Simulation summary

When orthorhombic ordered In₀.₅Ga₀.₅N [Pna2₁] is calculated with HSE03, the calculated energy gap is 1.4 eV. When In0.5Ga0.5N (alloy, wurtzite, P63mc) is measured, the band gap is 1.75 eV (film, 295 K, optical absorption). We ran DFT-r2SCAN on TiNb3O8 [Immm] and found that its calculated energy gap is 0.0 eV. We ran DFT-PBEsol on Sc5AlIn2N8 [P2] and found that its calculated energy gap is 1.3 eV. When ZnSnO3 [R32] is calculated with r2SCAN+rVV10, the calculated energy gap is 1.8 eV. Measurements on ZnSnO3 (R-3) find an optical gap of 3.7 eV (at an unstated temperature, by optical absorption). When rhombohedral SnPbTe₂ [R-3m] is calculated with DFT-HSE06, the calculated energy gap is 0.8 eV. When Mg2GeSiO6 [R3] is calculated with GW (G0W0@PBE), the calculated energy gap is 6.9 eV. When orthorhombic AuRbSe [Cmcm] (+4.5% biaxial strain in the (001) plane, other dimensions held) is calculated with HSE06@PBE, the calculated energy gap is 2.6 eV. We ran GW (G0W0@PBE) on SnGeO4 [Cmmm] (+0.75% shear strain between [100] and [001]) and found that its calculated energy gap is 2.7 eV.